DFT results

As measured, YNbO4 (C2/c) has an optical gap of 4.4 eV (at an unstated temperature, from Tauc plots of transmittance, on a single crystal). At the DFT-PBEsol level, YNbO4 in Cmc21 (on the lattice of LaNbO4) shows a theoretical lowest direct band-gap energy E_dir of 3.141 eV.